First-principles data

Within DFT-LDA, monoclinic Al2In2NP2As (Pm, monoclinic) is found to have an excess enthalpy over a mechanical mixture of Pm Al4NP2As and Pm In4NP2As of -47.63 meV atom⁻¹.

cubic lanthanum indium silicide La2InSi (Fm-3m, cubic) (cell parameters taken from La2InGa) was studied in hybrid DFT (HSE06), where its electronic DOS in a window of about ±0.2 eV centered on the Fermi energy equals 0.666 states/eV per atom and its average v_F equals 4.938 10⁵ m/s.

monoclinic niobium fluoride NbF4 (P2_1/c, monoclinic) (cell parameters taken from VF4) was studied in optB86b-vdW, where its electronic DOS in a window of about ±0.4 eV centered on the Fermi energy equals 0.531 states/eV per atom.

B2 PtAl (Pm-3m, cubic) was studied in MS-PBEl, where its electronic DOS in a window of about ±0.2 eV centered on the Fermi energy equals 0.332 states/eV per atom and its average v_F equals 9.466 10⁵ m/s.

tetragonal Al2S2Te (I4_1md, tetragonal) was studied in PET-MAD-S 1.6 (machine-learned potential), where its incompressibility equals 32 GPa.

Within DFT-LDA, MnNb2Rh3 (P4/mmm) (remark: not the ground state) is found to have a theoretical bandgap energy of 0.0 eV.

hexagonal TaSi2C3 (P6_3mc, hexagonal) was studied in DFT (PBEsol), where its V/N equals 12 Å^3/atom.

Within PET-OMat-S (machine-learned potential), orthorhombic Ca4Zn4Si3Ge (Imm2, orthorhombic) is found to have an E_f of -0.5 eV atom⁻¹.

Within DFT (r2SCAN), tetragonal LiMgBN2 (I-4m2, tetragonal) is found to have a V/N of 13 Å^3/atom.

Within DFT (PBEsol), tetragonal intermetallic YTiCu (P4/nmm, tetragonal) (remark: without LO-TO splitting) is found to have a highest phonon wavenumber at q = 0 (without LO–TO splitting) of 256 cm-1.

Within PET-OMat-S (machine-learned potential), gamma′-TiCo3 ((110) biaxial strain, ε = -2.4%) is found to have an E_strain of 15.72 meV atom⁻¹ and a direction-averaged in-plane stress σ_ip (positive for tension) of -9.761 GPa.

When Pb2ScNbO6 (alloy, Pm-3m) is measured, the band gap is 3.2 eV (optical absorption edge). tetragonal lead scandium niobium oxide Pb2ScNbO6 (P4/mmm, tetragonal) was studied in hybrid DFT (HSE06), where its theoretical bandgap energy equals 2.5 eV.